Simulation summary

With HSE06, we obtain for TiO2-II in Pbcn an a-axis length of 4.531 angstrom, a unit cell dimension b of 5.488 angstrom, a lattice constant c of 4.878 angstrom, a density of 4.373 g/cm³, a nearest-neighbor distance averaged over all atoms of 1.865 angstrom and a shortest interatomic contact of 1.865 angstrom. When it is measured, a = 4.531, b = 5.501, c = 4.906 Å (powder, on the paper's own axes) and the density is 4.37 g/cm³ (srilankite).
With r2SCAN+SOC, we obtain for the (010) surface of Sc6Ir5Pt in Cmmm (6.6 Å film) a surface formation energy of 2.02 J m⁻².
Calculations on the (110) Zr5RuFe4 surface in P4/mmm, No. 123 (4.5-Å-thick slab) with PBEsol yield a surface formation energy of 2.00 J m⁻².
Calculations on the (100) surface of SnSi3 in Pmmn (12.1 Å film, hydrogen-capped) with MS-B86bl yield a CBM depth below vacuum of 3.38 eV.
Calculations on Au3Cu7 in C2/m with PBEsol yield an electronic density of states near the Fermi level (within about 0.2 eV) of 0.286 states/eV per atom, a modulus of rigidity (Hill average) of 49.54 GPa, an aggregate Young's modulus Y (VRH) of 135.5 GPa, a polycrystalline Poisson's ratio ν (Hill average) of 0.368, an isotropic aggregate VP of 4.250 km/s and a polycrystalline shear wave velocity of 1.944 km/s.
With HSE06, we obtain for the (001) Au8AgIn2 surface in Immm, No. 71 (17.7-Å-thick slab) a computed energy gap of 0.00 eV.
Calculations on a Pb dopant on a Si site (PbSi) (site 1 of 3) in Ru6ZnSi5 in C2/m, No. 12 (on 1 of 10 sublattice sites) with PET-OMAD-S (machine-learned potential) yield a ΔE_sub of 3.78 eV.
Calculations on a neutral O-site vacancy (VO) (site 2 of 3) in ZrTi2O6 in C2, No. 5 (36-atom supercell) with DD-r2SCANH (remark: doubtful) yield a computed largest energy gap near the Fermi level of 3.838 eV.
Calculations on a Mn dopant on a vanadium site (Mn_V) in α-V2O5 in Pmmn, No. 59 (6.25% Mn substitution) with r2SCAN yield an a-axis length of 3.555 angstrom, a unit cell dimension b of 11.43 angstrom, a lattice constant c of 4.395 angstrom, a ⟨d⟩ from the doped site to its 5 NNs of 1.788 angstrom and a change in average atomic volume of 0.144 %.
With TM, we obtain for a neutral Sn-on-S antisite defect (SnS) (next to 1 Pb and 5 Sn) in PbSn4S5 in I4, No. 79 (30-atom supercell, referenced to the pure elements) (remark: doubtful: it includes the strain energy of another functional's geometry) a formation energy of 1.59 eV.
With WC, we obtain for an Au dopant on a Pd site (AuPd) in potarite (PdHg) (5% Au substitution) an electronic density of states near the Fermi level (within about 0.4 eV) of 0.311 states/eV per atom.
With HSE06, we obtain for a Si dopant on a C site (SiC) in La6In2CO in Fm-3m, No. 225 (on 1 of 4 sublattice sites) (remark: doubtful) a ΔE_sub of 1.01 eV.
Calculations on Sc4PtAu2Zn in R-3m, No. 166 with r2SCAN yield an a-axis length of 4.728 angstrom, a lattice constant c of 23.28 angstrom, a density of 9.221 g/cm³, a nearest-neighbor distance averaged over all atoms of 2.833 angstrom and a shortest interatomic contact of 2.795 angstrom.
Calculations on a neutral Cu-on-Zn antisite in Cu3Zn in C2/m (32-atom cell, Zn-rich) with vdW-DF-C09 (remark: doubtful: it includes the strain energy of another functional's geometry) yield a formation energy of 0.44 eV.
With TM, we obtain for the (10-11) surface of AlB2-type CrB2 in P6/mmm (5.8 Å film) (remark: doubtful) a workfunction of 5.01 eV. Experimentally, CrB2 (P6/mmm) has a work function of 3.2 eV (298 K).
Calculations on the (001) Rb2TlBr3 surface in Immm, No. 71 (21.5-Å-thick slab) with r2SCAN+rVV10 yield a CBM depth below vacuum of 1.14 eV.
Calculations on Nb2CuZn3 in P63/mmc, No. 194 with optB88-vdW yield an electronic density of states near the Fermi level (within about 0.4 eV) of 0.850 states/eV per atom.
With HSE06, we obtain for the (100) surface of RbMnSe2 in I-4m2 (7.9 Å film) a net magnetic moment μ of 1.00 Bohr magnetons per atom.
Calculations on zircon-type HoPO4 with HSE06 yield a computed energy gap of 6.53 eV.
With PBEsol, we obtain for P substituting for Sb in Ga5AlAs5Sb in Cm (1 in 4) a ΔE_sub of -0.72 eV.
Calculations on a neutral In vacancy in NbMn4In in F-43m (24-atom cell, from the pure elements) with PET-OMat-S (machine-learned potential) yield a formation energy of 2.74 eV.
With HSE06+D3(BJ), we obtain for Te substituting for Br in Sc2S2BrI in Pmm2 (1 in 4) a computed occupied-unoccupied gap of 1.276 eV, a total magnetic moment per cell of 1 μB and a maximum local spin moment of 0.569 μB.
Calculations on La4Ni5PtMn2Si8 in I-42m, No. 121 with r2SCAN yield a heat of formation of -0.81 eV atom⁻¹.
Calculations on the (10-11) Pd3S2 surface in R32, No. 155 (4.4-Å-thick slab) with r2SCAN yield an electronic density of states near the Fermi level (within about 0.2 eV) of 0.460 states/eV per atom.
Calculations on BaAu3Ga2 in P6/mmm with r2SCAN+SOC yield an electronic density of states near the Fermi level (within about 0.4 eV) of 0.410 states/eV per atom.
With HISS, we obtain for an As dopant on a Se site (AsSe) in ScAuSnS2Se in Cmcm, No. 63 (on 1 of 6 sublattice sites) (remark: doubtful) a total magnetic moment per cell of 0.250 μB and a maximum local spin moment of 0.063 μB.
With r2SCAN, we obtain for ordered ScSe0.8S0.2 in Immm, No. 71 an a-axis length of 3.818 angstrom, a unit cell dimension b of 5.412 angstrom, a lattice constant c of 19.18 angstrom, a density of 4.798 g/cm³, a nearest-neighbor distance averaged over all atoms of 2.670 angstrom and a shortest interatomic contact of 2.580 angstrom.
Calculations on a neutral C vacancy in MgB2C2 in Pnnm (60-atom cell) with HSE06 yield a computed largest energy gap near the Fermi level of 1.200 eV and a computed occupied-unoccupied gap of 0.230 eV.
Calculations on an Al dopant on a Hg site (AlHg) in ordered Cd0.25Hg0.25Zn0.5Te in Cm, No. 8 (on 1 of 4 sublattice sites) with HSE06 yield a computed largest energy gap near the Fermi level of 1.147 eV and a computed occupied-unoccupied gap of 0.000 eV.
With PBEsol, we obtain for Co4Pd3Pt2Ni4 in Cm, No. 8 a volume of 12.2 Å^3/atom.
With PBEsol, we obtain for a neutral Sb vacancy in Ga6P5Sb in P3m1 (48-atom cell) (remark: doubtful) a total magnetic moment per cell of 0.099 μB and a maximum local spin moment of 0.013 μB.
Calculations on the (100) TaGa2Al surface in I4/mmm, No. 139 (15.2-Å-thick slab) with LDA (remark: doubtful: it includes the strain energy of another functional's geometry) yield a surface formation energy of 1.86 J m⁻².